LaPdSb3 (Pbcm): theory against experiment

Volume. Measurements give 25.63 Å³/atom (298 K, diffraction). Calculations give 26.03 Å³/atom with r²SCAN+rVV10.